Computed values

mBEEF run on tetragonal FePt₃ in I4/mmm (remark: doubtful: it includes the strain energy of another functional's geometry) finished: formation energy from the elements = -0.29 eV atom⁻¹ [experiment: FePt3 (Pm-3m): formation enthalpy -82.78 kJ/mol, or -0.2145 eV/atom (high-temperature direct synthesis calorimetry)]
PBEsol run on rhombohedral NiNbO₃ in R-3c finished: magnetic moment per atom = 0.20 μB per atom
HSE06 run on orthorhombic Na₂GeSSe₂ in Cmc2₁, at the lattice parameters of Ag₂GeSSe₂ finished: theoretical VBM–CBM gap = 2.95 eV
r2SCAN run on hexagonal Ba₂PtNiSb₂ in P-6m2 finished: softest optical mode frequency at q = 0 (negative if unstable) = 37.80 cm^-1
rev-vdW-DF2 run on MgIr2Al2 in Pmmn finished: density of electronic states g(E) within roughly 0.2 eV on either side of the Fermi level = 0.284 states/eV per atom
PBEsol0 run on trigonal LaHfSbO₆ in P312, +0.5% biaxial strain parallel to (11-20) finished: theoretical VBM–CBM gap = 5.80 eV
PET-OMat-S (machine-learned potential) run on monoclinic ordered AuAlS₁.₅Te₀.₅ in C2 finished: softest optical mode frequency at q = 0 (negative if unstable) = -34.26 cm^-1
sX-LDA run on monoclinic ordered BeSiP₁.₅As₀.₅ in C2 finished: average electron effective mass = 0.32 m_e